Calculated properties

Au3Fe2 in I4/mmm
functional: r2SCAN
magnetic moment per atom: 1.26 μ_B/atom

Hg2P3Cl in C2/c, -0.8% axial strain in the [100] direction
functional: HSE06@PBE
calculated band gap: 1.68 eV

Mn2K4Cs2O7 in Pc
functional: PBE+U
formation energy per atom: -1.74 eV/atom

SnGe2SiO8 in C2/m, (001) in-plane biaxial strain of -3%
functional: LDA
hole conductivity effective mass (directional harmonic mean): 1.525 m₀
strain energy per atom: 21.98 meV per atom
average in-plane stress (tensile positive): -12.73 GPa

AlIn2Sc3N6 in C2/m
functional: PET-OMat-S (machine-learned potential)
average volume per atom: 11.6 Å3/atom

Cu2Mg in I4/mmm, -1.5% axial strain in the [100] direction
functional: WC
remark: doubtful
strain energy per atom: -0.433 meV per atom

Ni2CuIn in Amm2
functional: LAK
remark: doubtful: it includes the strain energy of another functional's geometry
formation energy per atom: 0.04 eV/atom

Bi2MnCa in P4/nmm
functional: PBE
remark: not the ground state
average volume per atom: 27.4 Å3/atom
expt.: volume 28.05 Å³/atom (diffraction)

Bi2Mg4Se in P4/mmm
functional: PBEsol
formation energy per atom: -0.23 eV/atom

Ruddlesden–Popper bilayer strontium ruthenate in I4/mmm, -3% axial strain in the [110] direction
functional: PBEsol
average Poisson strain: 0.879 %

sodium yttrium fluoride in R-3m, in the NaScF4 lattice
functional: PBEsol
calculated lowest direct bandgap: 7.146 eV

HfRuB in P-62m
functional: MACE-MPA-0 (machine-learned potential)
lowest zone-center optical phonon frequency (negative if imaginary): 112.3 cm⁻¹